Computed values

compound & space group & theory & result & observed \\
\hline
Tl4PbTe3 & I4/mcm & DFT (PBE) & lattice constant a 8.992 Å; lattice constant c 13.482 Å & a = 8.84, c = 13.06 Å (tetragonal) \\
hexagonal Ta4AlC3 & #194 & r²SCAN+D3 & lattice constant a 3.115 Å; lattice constant c 24.066 Å & a = 3.11, c = 24.12 Å (α (413 MAX phase)) \\
monoclinic RbAuCl4 & #15 & r2SCAN meta-GGA & lattice constant a 12.410 Å; lattice constant b 5.896 Å; lattice constant c 9.958 Å; cell angle β 101.34 degrees & b = 5.902 Å (crystal structure determination, on the paper's own axes) \\
tetrahedrite Cu12Sb4S13 & - & DFT (PBEsol) & lattice constant a 10.186 Å & a = 10.34 Å (tetrahedrite) \\
cotunnite-type CaH2 & #62 & r2SCAN meta-GGA & lattice constant a 5.885 Å; lattice constant c 6.762 Å & a = 5.995, b = 3.598, c = 6.806 Å (293 K, diffraction, on the paper's own axes) \\
monoclinic Li2WO3(TeO3) & #14 & B3LYP & lattice constant a 5.441 Å; lattice constant b 13.363 Å; lattice constant c 8.569 Å; cell angle β 124.71 degrees & - \\
CsTmCdTe3 & Cmcm & optB88-vdW & lattice constant a 4.479 Å; lattice constant b 16.765 Å; lattice constant c 11.753 Å & a = 4.457, b = 16.824, c = 11.696 Å (293 K, diffraction, on the paper's own axes) \\
CdI2-type MgI2 & P-3m1 & HSE06 hybrid DFT & lattice constant a 4.178 Å; lattice constant c 7.683 Å & a = 4.14 Å (CdI2 type) \\
rock-salt LaSe & - & RPBE & lattice constant a 6.159 Å & a = 6.067 Å (fcc) \\
marcasite-type CrSb2 & - & r²SCANh & lattice constant a 6.138 Å; lattice constant b 6.983 Å; lattice constant c 3.297 Å & a = 6.02 Å (γ oP6, on the paper's own axes) \\
orthorhombic PbVO2(SeO3)F & #61 & B3LYP & lattice constant a 8.303 Å; lattice constant b 13.346 Å; lattice constant c 10.068 Å & a = 8.147, b = 13.026, c = 9.812 Å (293 K, diffraction, on the paper's own axes) \\
RbFeMo2O8 & P-3m1 & PBE0 & lattice constant a 5.695 Å; lattice constant c 7.700 Å & a = 5.69, c = 7.48 Å \\
Sr3Cu2Sc2O5S2 & I4/mmm & DFT (PBEsol) & lattice constant a 4.041 Å; lattice constant c 25.603 Å & a = 4.076, c = 25.985 Å (diffraction) \\
orthorhombic CsCu2I3 & #63 & revPBE+D3 & lattice constant a 10.354 Å; lattice constant b 12.986 Å; lattice constant c 5.964 Å & a = 10.505, b = 13.147, c = 6.072 Å (diffraction, on the paper's own axes) \\
anatase TiO2 & I41/amd & BEEF-vdW & lattice constant a 3.811 Å; lattice constant c 9.716 Å & a = 3.785, c = 9.513 Å (anatase, powder, diffraction database) \\
ilmenite NiTiO3 & #148 & HSE06 hybrid DFT & lattice constant a 5.022 Å; lattice constant c 13.788 Å & a = 5.039, c = 13.811 Å (ilmenite type) \\
Fe2CoGa & F-43m & AM05 & lattice constant a 5.632 Å & - \\
B2 ScPt & - & DFT (PBEsol) & lattice constant a 3.260 Å & a = 3.268 Å (diffraction) \\
Cs2PdSe8 & I41/acd & BLYP & lattice constant a 15.981 Å; lattice constant c 14.298 Å & - \\
half-Heusler MnPtSn & #216 & r²SCANh & lattice constant a 6.229 Å & a = 6.263 Å (diffraction) \\
chalcopyrite CdGeAs2 & - & r²SCAN+D4 & lattice constant a 5.959 Å; lattice constant c 11.252 Å & a = 5.943, c = 11.217 Å (chalcopyrite, 298 K) \\
trigonal Sr3Ga3TaSi2O14 & #150 & revPBE & lattice constant a 8.487 Å; lattice constant c 5.162 Å & a = 8.293, c = 5.077 Å (single crystal, single-crystal X-ray diffraction) \\
cubic HfRh & #221 & DFT-LDA & lattice constant a 3.204 Å & a = 3.227 Å (diffraction) \\
monoclinic Ca4LaO(BO3)3 & #8 & r2SCAN meta-GGA & lattice constant a 8.144 Å; lattice constant b 16.036 Å; lattice constant c 3.626 Å; cell angle β 101.45 degrees & a = 8.168, b = 16.081, c = 3.63 Å (X-ray diffraction, on the paper's own axes) \\